Tl2SeBr2Cl4 (I4/m); HSEsol; volume 27.6 Å³/atom
Pt8In2P (P4/mmm), (111) surface; r2SCAN; surface energy 1.61 J/m2
γ-Ag₂WO₄, gap: HSE06, wavelength: 589, thickness: 500; r2SCAN with independent particles and HSE06's gap, at 589 nm; refractive index at 589 nm, if that lies below the direct gap 2.08; birefringence at 589 nm, if that lies below the direct gap 0.000
Li₄MnGeO₆ (C2); r2SCAN+U; largest atomic moment 2.62 μB; magnetisation 0.00 T; lead of parallel spins over the best other order -1 meV per magnetic atom
AgCu2SbSe4 (I-4); r2SCAN; volume 24.2 Å³/atom
KAlTe2 (I4/mcm), (110) surface; r2SCAN; ionization energy 3.44 eV
titanium vanadium carbide (Ti₂VC₃) (Immm); isotropic Eliashberg theory in PBEsol; superconducting temperature by isotropic Eliashberg theory 2.5 K
scandium gallium telluride (Sc₇Ga₂Te₂) (Imm2), wavelength: 633, thickness: 10; PBEsol; least plasma energy over polarisations 1.20 eV; ratio of the second-greatest to the greatest of the three principal plasma energies 0.71; reflectance at 633 nm 47 %; plasmonic quality −ε1/ε2 at 633 nm 0.00; lightness L* 73; redness a* 2
BeGeN₂ (I4̄2d), (110) surface; r2SCAN+U; ionization energy 6.19 eV
CrAsS3 (C2/m); r2SCAN+rVV10; volume 20.9 Å³/atom
Pb₇TeBr₁₂ (R3̄); r2SCAN+rVV10; bulk modulus 11 GPa
barium calcium molybdenum oxide (Ba₂CaMoO₆) (Fm3̄m); r2SCAN; shear modulus 68 GPa; Young's modulus 173 GPa
ThSc2Mg (P4/mmm); r2SCAN, with independent particles; film's extinction coefficient k at 365 nm 2.78; film's refractive index n at 365 nm 1.38
ordered GaAs₀.₅P₀.₅ (P4̄m2), temperature: 300; Boltzmann equation in r2SCAN; mean lattice thermal conductivity in r2SCAN at 300 K 37.11 W/(m K); lattice thermal conductivity in its worst direction at 300 K by the Boltzmann equation in r2SCAN 30.63 W/(m K); ratio of the best direction's lattice thermal conductivity to the worst's at 300 K by the Boltzmann equation in r2SCAN 1.32; mean width of the phonons, as a share of their frequency, at 300 K by the Boltzmann equation in r2SCAN 0.52 %; share of the lattice thermal conductivity that is tunnelling between modes at 300 K by the Boltzmann equation in r2SCAN 0.21 %; vs experiment: GaAs0.5P0.5 (alloy, F-43m): thermal conductivity = 0.14 W/(cm K), or 14 W/(m K) (polycrystal, 273 K, Te-, Se- or Si-doped, n = 2-4e18 cm-3)
Al₂SiTe (I4̄2d); r2SCAN; electronic permittivity by r2SCAN 9.71
Sc₅Si₂Te₂ (Cmcm); r2SCAN; volume 22.5 Å³/atom
BaGeS₃ (P2₁/c); r2SCAN, of the electrons alone, at long wavelengths; refractive index 2.187; birefringence 0.172
scandium tin phosphide (Sc₂SnP) (P6₃/mmc), (202̄1) surface; r2SCAN; surface energy 1.03 J/m2
Y-Mg-Ga compound YMgGa (P6̄2m); r2SCAN; formation energy -0.58 eV/atom
CeZnGe (P63/mmc); r2SCAN; density 6.91 g/cm³; energy above competing phases -79 meV/atom; cohesive energy 3.85 eV/atom; states at Fermi level 0.28 per eV per atom
lead titanium tin oxide (PbTi₂SnO₆) (P4/mmm); r2SCAN; density 7.11 g/cm³; energy above competing phases 129 meV/atom; cohesive energy 5.68 eV/atom
Fe-Co compound Fe₈Co (I4/mmm), (110) surface; r2SCAN; surface energy 2.57 J/m2
CoSbS (P213); r2SCAN; volume 16.5 Å³/atom; vs experiment: CoSbS (Pmn21): volume = 17.15 Å³/atom (diffraction)
Os-Sn compound OsSn (P2₁3), temperature: 300, mass of: Os, mass: 101.1; Boltzmann equation in r2SCAN, with Os's mass set to 101.1; mean lattice thermal conductivity at 300 K by the Boltzmann equation in r2SCAN, with one element's mass changed 4.43 W/(m K); lattice thermal conductivity in its best direction at 300 K by the Boltzmann equation in r2SCAN, with one element's mass changed 4.43 W/(m K); lattice thermal conductivity in its worst direction at 300 K by the Boltzmann equation in r2SCAN, with one element's mass changed 4.43 W/(m K); ratio of the best direction's lattice thermal conductivity to the worst's at 300 K by the Boltzmann equation in r2SCAN, with one element's mass changed 1.00; mean lattice thermal conductivity with one isotope of each element at 300 K by the Boltzmann equation in r2SCAN, with one element's mass changed 4.48 W/(m K); mean width of the phonons, as a share of their frequency, at 300 K by the Boltzmann equation in r2SCAN, with one element's mass changed 1.25 %